MoW [Fd$\bar{3}$m, No. 227]
functional: r²SCAN
ΔE$_{f}$: 0.00 eV/atom

InYSe$_{2}$ [R3m, No. 160]
functional: PET-OMAD-S (machine-learned potential)
ΔE$_{f}$: -1.28 eV/atom

PtMnO$_{4}$ [I4$_{1}$md, No. 109]
functional: r²SCAN
ΔE$_{f}$: -1.30 eV/atom

Ni$_{2}$Pt$_{3}$Co$_{3}$ [Fmmm, No. 69]
functional: HSE06
ΔE$_{f}$: -0.43 eV/atom

YRbS$_{2}$ [R3m, No. 160]
functional: r²SCAN
ΔE$_{f}$: -2.16 eV/atom

Al$_{6}$NbMo [C2/m, No. 12]
functional: LAK
remark: doubtful: it includes the strain energy of another functional's geometry
ΔE$_{f}$: -0.43 eV/atom

RbIBr2 [P63/mmc]
functional: SCAN
ΔE$_{f}$: -1.20 eV/atom

Ra$_{2}$Ba$_{4}$As$_{3}$I$_{3}$ [P$\bar{1}$, No. 2]
functional: PET-MAD-S 1.6 (machine-learned potential)
ΔE$_{f}$: -1.78 eV/atom

CsRbP2F8 [C2]
functional: PBEsol+D3(BJ)
remark: doubtful: it includes the strain energy of another functional's geometry
ΔE$_{f}$: -2.51 eV/atom

AuLaOS [Cmme, No. 67]
functional: PBEsol
ΔE$_{f}$: -2.06 eV/atom

TiSi$_{3}$O$_{8}$ [Pmmm, No. 47]
functional: rev-vdW-DF2
remark: doubtful: it includes the strain energy of another functional's geometry
ΔE$_{f}$: -2.89 eV/atom

Rh$_{6}$AlSi$_{4}$ [P$\bar{6}$m2, No. 187]
functional: r2SCAN+SOC
ΔE$_{f}$: -0.76 eV/atom

Mo$_{2}$ZrN$_{3}$ [P4/nmm, No. 129]
functional: HSE06
ΔE$_{f}$: -0.65 eV/atom

SnMgPd [F$\bar{4}$3m, No. 216]
functional: RPA@r2SCAN
ΔE$_{f}$: -0.56 eV/atom

VHfSe$_{4}$ [P2/m, No. 10]
functional: vdW-DF2
ΔE$_{f}$: -0.96 eV/atom

In$_{2}$TlCs$_{3}$O$_{6}$ [C2/m, No. 12]
functional: MACE-MPA-0+D3(BJ) (machine-learned potential)
ΔE$_{f}$: -1.49 eV/atom

TaNaSe$_{2}$ [P$\bar{6}$m2, No. 187]
functional: SCAN
remark: doubtful: it includes the strain energy of another functional's geometry
ΔE$_{f}$: -1.00 eV/atom

BiSrBaAsO$_{6}$ [R3, No. 146]
functional: PBEsol
ΔE$_{f}$: -2.02 eV/atom

SnSSe [P$\bar{3}$m1, No. 164]
functional: RPA@r2SCAN
ΔE$_{f}$: -0.51 eV/atom

Sn$_{2}$ZnCuBa$_{2}$ [P$\bar{6}$m2, No. 187]
functional: r²SCAN
ΔE$_{f}$: -0.54 eV/atom

NbCaO$_{3}$ [I4/mcm, No. 140]
functional: OFR2
ΔE$_{f}$: -2.90 eV/atom

Hg$_{3}$La$_{2}$Ba [P4/mmm, No. 123]
functional: r2SCAN+D3(BJ)
ΔE$_{f}$: -0.59 eV/atom

InIBr$_{2}$ [Cm, No. 8]
functional: LDA
remark: doubtful: it includes the strain energy of another functional's geometry
ΔE$_{f}$: -1.03 eV/atom

Sc3PdGa2 [P4/mmm]
functional: PET-OMat-S (machine-learned potential)
ΔE$_{f}$: -0.70 eV/atom

AlLa$_{2}$Si$_{2}$ [Immm, No. 71]
functional: PBEsol
ΔE$_{f}$: -0.68 eV/atom

Zn$_{4}$Zr$_{4}$CdMg$_{3}$ [I4mm, No. 107]
functional: r²SCAN
ΔE$_{f}$: -0.15 eV/atom

ZnPt$_{2}$ScSr [I$\bar{4}$m2, No. 119]
functional: HSE06
ΔE$_{f}$: -0.96 eV/atom

Pt$_{3}$Fe [P4/mmm, No. 123]
functional: rVV10
ΔE$_{f}$: -0.17 eV/atom
experiment: Pt3Fe (Pm-3m): formation enthalpy = -82.78 kJ/mol (high-temperature direct synthesis calorimetry)

TlMgRbF$_{4}$ [I4mm, No. 107]
functional: optB88-vdW
ΔE$_{f}$: -3.11 eV/atom

Sn$_{2}$Au [R$\bar{3}$m, No. 166]
functional: LDA+SOC
ΔE$_{f}$: -0.17 eV/atom
experiment: Sn2Au (ε, Pbca): formation enthalpy = -42.43 kJ/mol (273 K)

CsRbSe [P4/nmm, No. 129]
functional: LDA
remark: doubtful: it includes the strain energy of another functional's geometry
ΔE$_{f}$: -1.02 eV/atom

LaAl3 [Pmmn]
functional: HSE06
ΔE$_{f}$: -0.47 eV/atom
experiment: LaAl3 (P63/mmc): formation enthalpy = -176 kJ/mol, or -0.456 eV/atom (powder, direct calorimetry)